Calculated properties

GeSe2 (I-42d, tetragonal), at a pressure of 6 GPa by PBEsol+D3(BJ)-ATM => volume 21.4 Å³ per atom
BaNiF6 (R-3m, rhombohedral), under biaxial strain of +4.5% in the (0001) plane by r²SCAN-L (remark: doubtful) => mean electron mass 2.43 electron masses
Hf3Pt5 (Pbam, orthorhombic) by HSE06 hybrid DFT => bulk modulus 208 GPa
Rb4HClBr2 (P2/m) by r2SCAN meta-GGA (remark: doubtful) => mean electron mass 1.36 electron masses
Zr2Se3 (R-3) by DFT (PBEsol) => volume 22.6 Å³ per atom
Bi2SbS4 (Imma, orthorhombic) by DFT (PBEsol) => volume 25.8 Å³ per atom
Sc3Pd2Hg (P4/mmm, tetragonal) by HSE12s => density of states within about 0.2 eV of the Fermi level 0.563 states/eV per atom
wurtzite-derived BeSiN2, under biaxial strain of -0.5% in the (010) plane by r2SCAN meta-GGA => volume 8.3 Å³ per atom [measured: unstrained BeSiN2 (Pna21): volume 8.36 Å³/atom (diffraction)]